Simulation summary

Formula & Symmetry & Functional & Remark & Highest zone-center phonon [cm⁻¹] & lab value \\
\hline
Nb3Si5C8 & P3m1 & PET-OMAD-S (machine-learned potential) & without LO-TO splitting & 807 & - \\
rhombohedral InAlSb2 & No. 160 & PET-OMAD-S (machine-learned potential) & without LO-TO splitting & 306 & - \\
cubic AuSbAs & No. 198 & PBEsol & without LO-TO splitting & 192 & - \\
orthorhombic YPdMn & No. 51 & PET-OMat-S (machine-learned potential) & not the ground state; doubtful: it relaxed to a cell whose proportions differ from the given one's by over 8%; without LO-TO splitting & 241 & - \\
tetragonal MgTaAu6 & No. 123 & PBEsol & without LO-TO splitting & 221 & - \\
Pd5Cu4Ge2Sb & P3m1 & PET-OMat-S (machine-learned potential) & without LO-TO splitting & 219 & - \\
orthorhombic In7Sn5 & No. 25 & PET-MAD-S 1.6 (machine-learned potential) & doubtful: it relaxed to a cell whose proportions differ from the given one's by over 8%; without LO-TO splitting & 106 & - \\
tetragonal Au4Cu & No. 139 & MACE-MPA-0 (machine-learned potential) & without LO-TO splitting & 179 & - \\
rhombohedral Ag3In2Sn3 & No. 166 & HISS & doubtful: it relaxed to a cell whose proportions differ from the given one's by over 8%; without LO-TO splitting & 180 & - \\
MgSc2Ni & P4/mmm & MACE-MPA-0 (machine-learned potential) & without LO-TO splitting & 222 & - \\
V6RhGa & Pm-3 & PET-OMAD-S (machine-learned potential) & without LO-TO splitting & 268 & - \\
orthorhombic MnS2 & No. 42 & LDA & without LO-TO splitting & 430 & MnS2 (pyrite, Pa-3): highest zone-centre phonon 480 cm⁻¹ (powder, Raman scattering in diamond anvil cell) \\